First-principles data

Calculations on Zn4S2SeTe in P1 (P1 order with 58% unlike pairs) with DFT-r2SCAN (remark: doubtful: it includes the strain energy of another functional's geometry) yield a ΔHf of -0.80 eV atom⁻¹.
Measurements on unstrained MoN (P63mc) find a volume of 10.01 Å³/atom (diffraction). With MACE-MPA-0 (machine-learned potential), we obtain for δ-MoN in P63mc (-2% uniaxial strain along [0001]) a volume of 9.9 Å³ per atom.
With DFT-r2SCAN, we obtain for B2AlSb3 in C2221, orthorhombic a transverse sound velocity vt of the polycrystalline aggregate of 3.329 km s⁻¹ and a Debye temperature from elastic constants of 393.1 K.
Calculations on Pb5SnSe6 in P2/m, monoclinic with DFT-HSE06 yield a theoretical minimum direct band gap of 0.461 eV.
Calculations on ordered In0.75Ga0.25Se0.75S0.25 in P3m1, trigonal (+0.8% biaxial strain in the (0001) plane) with GW (G0W0 from PBEsol) yield a theoretical minimum direct band gap of 0.758 eV.
Calculations on barium peroxide (BaO2) in Fm-3m, cubic with DFT-PBEsol (remark: doubtful) yield an avg. NN distance rNN of 2.647 Å, a lattice parameter a of 6.113 Å and a shortest Ba nearest-neighbor distance of 2.647 Å.
Calculations on lithium nitrate (LiNO3) in R-3c, rhombohedral with HSE06@PBE yield a theoretical minimum direct band gap of 5.750 eV.
With SevenNet-0 (machine-learned potential), we obtain for La2RuSbO6 in Fm-3m (remark: without LO-TO splitting) an ω_max(Γ) of 539 cm⁻¹.
When LiIrGa2 (Fm-3m) is measured, the volume is 13.53 Å³/atom (diffraction). Calculations on full-Heusler LiIrGa2 with DFT-PBE yield a volume of 14.2 Å³ per atom.
With DFT-PBE, we obtain for tungsten dinitride (WN2) in Fd-3m, cubic (+4.5% uniaxial strain along [001], other dimensions held) (remark: without LO-TO splitting) an ω_max(Γ) of 1128 cm⁻¹.
With DFT-r2SCAN, we obtain for ZrTi4N5 in I4/m a volume of 10.1 Å³ per atom.
Calculations on VMo3C2 in Pc, monoclinic (-2% biaxial strain in the (001) plane) with PET-OMAD-S (machine-learned potential) yield a volume of 11.5 Å³ per atom.